First-principles data

According to DFT-r2SCAN, EuWO₄Cl (C2/m) (remark: the magnetic order is undecided) has a total magnetic moment per atom of 0.86 μB per atom.

At the r²SCAN+D3 level, CaGa₂Se₄ (calcium selenogallate) (I4̄) shows a mean atomic volume of 25.8 A^3/atom. When CaGa2Se4 (Fddd) is measured, the volume is 25.00 Å³/atom (diffraction).

At the DFT-HSE06 level, Rb2TaIBr6 (Fd-3m) shows a computed electronic band gap of 3.19 eV.

At the PBEsol+DMFT at 600 K level, Rb₂MnCl₅ (P4/nmm) (double counting: following, kelvin: 600) shows a magnetic-ion contribution to the states at the poorer edge of that gap of 46 %.

At the DFT-r2SCAN level, orthorhombic yttrium orthoferrite (Pnma) shows a mean atomic volume of 11.2 A^3/atom. As measured, it has a volume of 11.19 Å³/atom (diffraction).

According to DFT-PBE, orthorhombic yttrium barium copper oxide has a mean atomic volume of 13.6 A^3/atom. When it is measured, the volume is 13.28 Å³/atom (diffraction).

According to DFT-r2SCAN, brownmillerite-type Ca₂MnGaO₅ (Ima2) has a formation energy from the elements of -2.66 eV/atom.

According to DFT-r2SCAN, Li2B2O3F2 (Ccc2) has a total magnetic moment per atom of 0.00 μB per atom.

At the r²SCAN+rVV10 level, CsSc₂F₇ (Cmcm) shows a K0 of 29 GPa.

At the DFT-r2SCAN level, Cu2MnIn (Fm-3m) shows a K0 of 111 GPa.

At the DFT (HSE06) level, CaIrO3-type ferric oxide shows an energy gap Eg of the HSE06 starting point for one-shot GW of 2.30 eV.

According to DFT-r2SCAN, PaU2B3N3 (Cmcm) has a mean atomic volume of 12.0 A^3/atom.

According to PBE0, perovskite cesium cadmium fluoride has a computed lowest direct bandgap of 7.34 eV, a density ρ of 5.50 g/cm3 and a decomposition energy (negative if stable) of -16 meV per atom. As measured, it has a density of 5.639 g/cm³ (perovskite (cubic), 298 K, X-ray).

At the r²SCAN+U level, Co6Fe3Ge3O16 (Cm) shows a density ρ of 5.61 g/cm3 and a decomposition energy (negative if stable) of 22 meV per atom.

At the DFT-HSE06 level, Ag2BaGeSe4 (I222) shows a total magnetic moment per atom of 0.00 μB per atom.

According to r²SCAN+U+rVV10, KTiCl3 (C2/c) has a formation energy from the elements of -2.04 eV/atom.